Calculated properties

β-InSe, neutral O interstitial defect, -4.5% biaxial strain in the (0001) plane, 32-atom supercell | r2SCAN+D4 | calculated maximum gap around the Fermi energy: 1.149 eV | calculated highest occupied to lowest unoccupied eigenvalue gap: 1.149 eV; vs measured: undoped InSe (P63/mmc): band gap 1.34 eV (single crystal, 17 K, optical absorption edge)
TiSi2C3 [P63mc] | LDA | calculated maximum gap around the Fermi energy: 1.051 eV | calculated highest occupied to lowest unoccupied eigenvalue gap: 1.051 eV
CdHgS2 [P-4m2] | r2SCAN | calculated maximum gap around the Fermi energy: 0.608 eV | calculated highest occupied to lowest unoccupied eigenvalue gap: 0.608 eV
strontium cadmium zinc arsenide (SrCdZnAs2) [P3m1] | r2SCAN0 | calculated maximum gap around the Fermi energy: 1.935 eV | calculated highest occupied to lowest unoccupied eigenvalue gap: 1.935 eV
W2Mo2S5Se3 [P3m1], I dopant on a Se site (site 2 of 3), I doping level: 11.1% | LDA | calculated maximum gap around the Fermi energy: 0.356 eV | calculated highest occupied to lowest unoccupied eigenvalue gap: 0.000 eV
InAlP2 [P3m1], neutral Al vacancy, 36-atom cell | r2SCAN (remark: doubtful: the moment doesn't fit the electron count, so bands are partly filled on this k-mesh) | calculated maximum gap around the Fermi energy: 1.595 eV | calculated highest occupied to lowest unoccupied eigenvalue gap: 0.000 eV; vs measured: Al0.5In0.5P (alloy, F-43m): smallest direct gap 2.61 eV (film, 6e+17 carriers per cm³, p-type cladding layer in laser structure, photoreflectance)
molybdenum sulfide (MoS2), isolated sheet | HSE06 | calculated maximum gap around the Fermi energy: 2.242 eV | calculated highest occupied to lowest unoccupied eigenvalue gap: 2.242 eV
hafnium zirconium oxide (HfZr3O8) [Amm2], neutral O vacancy (site 5 of 6), simulation box of 24 atoms | HSE06@PBE | calculated maximum gap around the Fermi energy: 3.714 eV | calculated highest occupied to lowest unoccupied eigenvalue gap: 2.155 eV
MgZnO2 [P3m1], Al substituting for Zn (site 1 of 2), 1 in 8 | PBE | calculated maximum gap around the Fermi energy: 1.444 eV | calculated highest occupied to lowest unoccupied eigenvalue gap: 0.000 eV; vs measured: Mg0.5Zn0.5O (alloy): band gap 4.5 eV (film)
Mg3ZnO4 [R-3m], neutral O interstitial, 32-atom cell | HSE06@PBE | calculated maximum gap around the Fermi energy: 4.793 eV | calculated highest occupied to lowest unoccupied eigenvalue gap: 4.793 eV
CdZn3S3Se [Cm], Sb dopant on a Se site, 1 in every 4, with +1.6% equibiaxial strain parallel to (001) in the ordered crystal's frame | PBE | calculated maximum gap around the Fermi energy: 0.589 eV | calculated highest occupied to lowest unoccupied eigenvalue gap: 0.000 eV
Mo2S3Te [P1] | PBE+D3(BJ) | calculated maximum gap around the Fermi energy: 0.651 eV | calculated highest occupied to lowest unoccupied eigenvalue gap: 0.651 eV
Zn2SSe [P-4m2], neutral Se vacancy, under +3% of biaxial strain in the (001) plane, 32-atom cell | HSE06@PBE | calculated maximum gap around the Fermi energy: 2.279 eV | calculated highest occupied to lowest unoccupied eigenvalue gap: 2.279 eV
aluminum gallium fluoride (AlGaF6) [R-3] | PBE0@PBE | calculated maximum gap around the Fermi energy: 8.910 eV | calculated highest occupied to lowest unoccupied eigenvalue gap: 8.910 eV
SnSiO4 [P-421m] | HSE06@PBE | calculated maximum gap around the Fermi energy: 3.926 eV | calculated highest occupied to lowest unoccupied eigenvalue gap: 3.926 eV
La2Ti2O7 [Cmc21], N substituting for O (site 2 of 7), 7.14% N | r2SCAN | calculated maximum gap around the Fermi energy: 1.116 eV | calculated highest occupied to lowest unoccupied eigenvalue gap: 0.860 eV; vs measured: undoped La2Ti2O7 (monoclinic perovskite, P21): band gap 3.8 eV